Task: estimate the PBE result for hexagonal Laves phase TaCr2.
Answer: DOS within ~0.4 eV of EF 0.974 states/eV per atom

Task: estimate the rev-vdW-DF2 result for ZnCuSn6O8 (space group I4mm).
Answer: DOS within ~0.4 eV of EF 0.147 states/eV per atom, spin polarization near EF -3.35 %, maximum atom-resolved spin moment 0.173 Bohr magnetons and CuSn3O4–ZnSn3O4 mixing energy (P4mm endmembers as reference) 7.298 meV per atom

Task: estimate the LDA result for an aluminum substitutional on magnesium in Mg2Sc (space group P6_3/mmc) (25% Al).
Answer: DOS within ~0.4 eV of EF 0.972 states/eV per atom

Q: What does WC give for an antimony substitutional on tin in L12 lanthanum tristannide (space group Pm-3m) (1 in 24)?
A: The DOS within ~0.4 eV of EF is 0.577 states/eV per atom.

Q: What does rev-vdW-DF2 give for a nitrogen substitutional on carbon (site 4 of 5) in Al4HfZrC5 (space group R3m) (1 in 15)?
A: The DOS within ~0.4 eV of EF is 0.100 states/eV per atom.

Task: estimate the PBE result for Ti6BGa2 (space group P-62m).
Answer: DOS within ~0.4 eV of EF 1.075 states/eV per atom

Task: estimate the PBEsol result for a germanium substitutional on arsenic (site 2 of 3) in Ga4NAs3 (space group Cm) (8.33% Ge).
Answer: DOS within ~0.4 eV of EF 0.131 states/eV per atom

Task: estimate the PBEsol result for a substitutional hafnium impurity in bcc niobium (1 in 32) (remark: doubtful).
Answer: DOS within ~0.4 eV of EF 1.366 states/eV per atom

Task: estimate the PBE result for RuIr3O8 (space group C2/m).
Answer: DOS within ~0.4 eV of EF 0.483 states/eV per atom

Q: What does PBEsol give for a nitrogen substitutional on carbon in Zr4Al2CS (space group P-3m1) (1 in 4)?
A: The DOS within ~0.4 eV of EF is 0.451 states/eV per atom.

Q: What does WC give for a tin substitutional on aluminum (next to 6 Al and 6 Ti) in TiNbAlC (space group P-6m2) (25% Sn)?
A: The DOS within ~0.4 eV of EF is 0.367 states/eV per atom.

Task: estimate the PBE+D3 result for a neutral nitrogen vacancy defect in InGaNSb (space group R3m) (28-atom cell).
Answer: DOS within ~0.4 eV of EF 0.210 states/eV per atom

Q: What does PBEsol give for a fluorine substitutional on oxygen (next to 2 Nb and 1 Ru) in RuNbO4 (space group Cmmm) (1 in 16)?
A: The DOS within ~0.4 eV of EF is 0.567 states/eV per atom.

Task: estimate the PBE result for a neutral Tl-on-Sb antisite in TlSbPBr (space group R3m) (28-atom cell).
Answer: DOS within ~0.4 eV of EF 0.163 states/eV per atom

Q: What does PBE give for dicobalt boride (Co2B) (space group I4/mcm)?
A: The DOS within ~0.4 eV of EF is 1.048 states/eV per atom, the spin polarization near EF is -51.16 % and the maximum atom-resolved spin moment is 1.047 Bohr magnetons.
In the lab, it shows an ordered moment of 0.76 μB (tetragonal I4/mcm, for Co, magnetization).

Task: estimate the LDA result for a neutral zinc antisite on the platinum site in Pt2ZnAg (space group P4/mmm) (32-atom cell).
Answer: DOS within ~0.4 eV of EF 0.399 states/eV per atom